DFT results

r²SCAN0 run on AgHg2AlTe4 (I-42m), at 1.5 GPa finished: calculated energy gap = 1.90 eV
HSE06 run on PtB (Cmcm) (remark: without LO-TO splitting) finished: top zone-centre optical mode = 718 cm-1
MACE-MPA-0+D3(BJ) (machine-learned potential) run on AgCu3Cl4 (I-42m), ε_biax = -1.6% in the (001) plane finished: minimum optical phonon frequency ω_min at the Γ point (imaginary modes negative) = 17.04 cm-1
r2SCAN run on AgGeBi (P3m1), on the lattice of AuGeBi finished: calculated energy gap = 0.00 eV
B1WC run on K3FrBr4 (Cmmm) finished: V/N = 39.3 A^3/atom
PBEsol run on kotulskite (palladium monotelluride) (P63/mmc), ε_biax = +1% in the (0001) plane finished: V/N = 21.2 A^3/atom; vs expt.: unstrained PdTe (P63/mmc): volume 21.17 Å³/atom (diffraction)
SevenNet-l3i5 (machine-learned potential) run on W5Nb (P-3m1) finished: C44 = 79.13 GPa, ν (Hill average) = 0.379, aggregate compressional wave velocity VP = 4.837 km s⁻¹, transverse elastic wave velocity in the polycrystal = 2.139 km s⁻¹, θD^el = 282.8 K
r2SCAN run on PdV8 (I4/mmm), 4.5 GPa finished: V/N = 13.1 A^3/atom
OFR2 run on MoRbSeO6 (P312), uniaxial strain ε = +3% along [11-20] finished: electronic density of states near the Fermi level (within about 0.2 eV) = 0.194 states/eV per atom, energy relative to the unstrained structure = 3.832 meV/atom, uniaxial stress σ (positive in tension) = 3.122 GPa
r²SCAN-L run on Sr2ZnO2Cl2 (I4/mmm) (remark: doubtful: it includes the strain energy of another functional's geometry) finished: ΔHf = -2.47 eV per atom
PBEsol run on Al2In3As2Sb3 (R3m) finished: minimum optical phonon frequency ω_min at the Γ point (imaginary modes negative) = 26.08 cm-1
SOGGA11 run on Ru2Mo2W (Fmm2) finished: V/N = 15.3 A^3/atom
r²SCAN+SOC run on A15 V3Sn (Pm-3n), +1% biaxial strain in the (001) plane, other dimensions held finished: electronic density of states near the Fermi level (within about 0.2 eV) = 1.408 states/eV per atom, energy relative to the unstrained structure = 3.610 meV/atom, average in-plane normal stress (+ tensile, − compressive) = 3.755 GPa
PET-OMat-S (machine-learned potential) run on Sc3Pd2Cu (P4/mmm) (remark: without LO-TO splitting) finished: top zone-centre optical mode = 231 cm-1
PBEsol run on AgRh2MgB (P4/mmm) (remark: without LO-TO splitting) finished: top zone-centre optical mode = 588 cm-1
r2SCAN run on spinel Ge2SiN4 (remark: without LO-TO splitting) finished: top zone-centre optical mode = 882 cm-1